Calculated properties

Task: estimate the r2SCAN, at 300 K with vibrations result for VCoB3 in Cmcm.
Answer: r2SCAN volume at 300 K including vibrational effects 7.79 Å³ per atom
As measured, it has a volume of 7.95 Å³/atom (diffraction).

Q: What does r2SCAN, at 300 K with vibrations give for KLaF4 in P4/mmm?
A: The r2SCAN volume at 300 K including vibrational effects is 17.50 Å³ per atom.